Computed values

Within HSE, BaSr2AlO [P4/mmm, #123] (remark: without LO-TO splitting) is found to have a highest-frequency Γ mode without LO–TO splitting of 214 cm⁻¹.
Within PET-OMat-S (machine-learned potential), Cs2PbBr4 [C2/m] (remark: without LO-TO splitting) is found to have a highest-frequency Γ mode without LO–TO splitting of 118 cm⁻¹.
Within r2SCAN+D3(BJ), CdPSeO2 [C2/m] (remark: without LO-TO splitting) is found to have a highest-frequency Γ mode without LO–TO splitting of 1067 cm⁻¹.
ZnHgS2 [Pmn21, #31] ((001)-plane biaxial strain: -1.5%) was studied in GGA-PBEsol (remark: without LO-TO splitting), where its highest-frequency Γ mode without LO–TO splitting equals 330 cm⁻¹.
Within GGA-PBEsol, Rb2PbCd2S4 [C2/m] (remark: without LO-TO splitting) is found to have a highest-frequency Γ mode without LO–TO splitting of 292 cm⁻¹.
LaInF6 [R-3, #148] was studied in SevenNet-l3i5 (machine-learned potential) (remark: without LO-TO splitting), where its highest-frequency Γ mode without LO–TO splitting equals 585 cm⁻¹.
AlAg2InO4 [P-3m1] was studied in r²SCAN (remark: without LO-TO splitting), where its highest-frequency Γ mode without LO–TO splitting equals 701 cm⁻¹.
Within HISS, yttrium orthoniobate (YNbO4) [P2/c, #13] (-2.4% strain applied along the [100] axis) (remark: without LO-TO splitting) is found to have a highest-frequency Γ mode without LO–TO splitting of 860 cm⁻¹. Experimentally, unstrained YNbO4 (M fergusonite (monoclinic), C2/c) has a highest zone-centre phonon of 815 cm⁻¹ (powder, Raman-active modes only, Raman spectroscopy).
Within vdW-DF3-opt1, Ta2MoNi [P4/mmm, #123] (remark: without LO-TO splitting) is found to have a highest-frequency Γ mode without LO–TO splitting of 244 cm⁻¹.
BeHg3S4 [I-42m] (-1% biaxial strain in the (001) plane) was studied in GGA-PBEsol (remark: without LO-TO splitting), where its highest-frequency Γ mode without LO–TO splitting equals 515 cm⁻¹.
Within r²SCAN, TiNb2Al9 [Fmmm, #69] (under an applied pressure of 7.5 GPa) (remark: without LO-TO splitting) is found to have a highest-frequency Γ mode without LO–TO splitting of 417 cm⁻¹.
CdZn4SSe4 [Imm2, #44] was studied in GGA-PBEsol (remark: without LO-TO splitting), where its highest-frequency Γ mode without LO–TO splitting equals 292 cm⁻¹.
Within MACE-MPA-0 (machine-learned potential), Ni2TaPO7 [Cm, #8] (remark: not the ground state; without LO-TO splitting) is found to have a highest-frequency Γ mode without LO–TO splitting of 1038 cm⁻¹.
KNaAsH [P3m1, #156] was studied in HISS (remark: without LO-TO splitting), where its highest-frequency Γ mode without LO–TO splitting equals 2035 cm⁻¹.
Sc2PdCu2 [I4/mmm, #139] was studied in r²SCAN (remark: without LO-TO splitting), where its highest-frequency Γ mode without LO–TO splitting equals 279 cm⁻¹.
Within r²SCAN, cadmium aluminum sulfide (CdAl2S4) [P-42m, #111] (remark: without LO-TO splitting) is found to have a highest-frequency Γ mode without LO–TO splitting of 478 cm⁻¹. Experiment gives CdAl2S4 (I-4) a highest zone-centre phonon of 447 cm⁻¹ (at room temperature, by Raman scattering, on a single crystal).
Within AM05, inverse perovskite Sc3InN (remark: without LO-TO splitting) is found to have a highest-frequency Γ mode without LO–TO splitting of 485 cm⁻¹.
Within GGA-PBEsol, Ga5Sb3Se3 [Pmm2, #25] (remark: without LO-TO splitting) is found to have a highest-frequency Γ mode without LO–TO splitting of 269 cm⁻¹.
K2ScSbTe3S [Pm, #6] was studied in r²SCAN (remark: without LO-TO splitting), where its highest-frequency Γ mode without LO–TO splitting equals 247 cm⁻¹.
MnBeZn2O4 [I-42m] (-1.6% uniaxial strain along [110]) was studied in CAM-B3LYP (remark: without LO-TO splitting), where its highest-frequency Γ mode without LO–TO splitting equals 667 cm⁻¹.
Within PET-OMAD-S (machine-learned potential), GeSi5 [P2/m] (remark: without LO-TO splitting) is found to have a highest-frequency Γ mode without LO–TO splitting of 500 cm⁻¹.
Within GGA-PBEsol, Sr5CaAg4Hg2 [C2/m] (remark: without LO-TO splitting) is found to have a highest-frequency Γ mode without LO–TO splitting of 155 cm⁻¹.
NaBe4Sb3 [R-3m, #166] was studied in GGA-PBEsol (remark: without LO-TO splitting), where its highest-frequency Γ mode without LO–TO splitting equals 513 cm⁻¹.
Within HSE, HfRu3B [Pm-3m] (remark: without LO-TO splitting) is found to have a highest-frequency Γ mode without LO–TO splitting of 655 cm⁻¹.
Within HSE, TiTaGaC [P-3m1, #164] (remark: without LO-TO splitting) is found to have a highest-frequency Γ mode without LO–TO splitting of 706 cm⁻¹.
Within GGA-PBEsol, NbVRu [I4mm, #107] (remark: without LO-TO splitting) is found to have a highest-frequency Γ mode without LO–TO splitting of 304 cm⁻¹.
stannite CZGS was studied in r²SCAN (remark: without LO-TO splitting), where its highest-frequency Γ mode without LO–TO splitting equals 373 cm⁻¹.
Within r2SCAN+D3(BJ), LaH2I [R-3m] (remark: without LO-TO splitting) is found to have a highest-frequency Γ mode without LO–TO splitting of 1049 cm⁻¹.
LuGaAl2O6 [R3m] was studied in MACE-MPA-0 (machine-learned potential) (remark: without LO-TO splitting), where its highest-frequency Γ mode without LO–TO splitting equals 705 cm⁻¹.
Within GGA-PBEsol, BaPdAlGa [R3m, #160] (remark: without LO-TO splitting) is found to have a highest-frequency Γ mode without LO–TO splitting of 256 cm⁻¹.
Cu3N [Pm-3m] (+0.75% biaxial strain in the (001) plane) was studied in PBEsol+U (remark: without LO-TO splitting), where its highest-frequency Γ mode without LO–TO splitting equals 692 cm⁻¹. Experimentally, Cu3N (cubic anti-ReO3, Pm-3m) has a highest zone-centre phonon of 629.1 cm⁻¹ (film, FTIR reflectivity and transmissivity).
Within GGA-PBEsol, Mg8SeSTe6 [Pm] (+2% uniaxial strain along [010], other dimensions held) (remark: without LO-TO splitting) is found to have a highest-frequency Γ mode without LO–TO splitting of 305 cm⁻¹.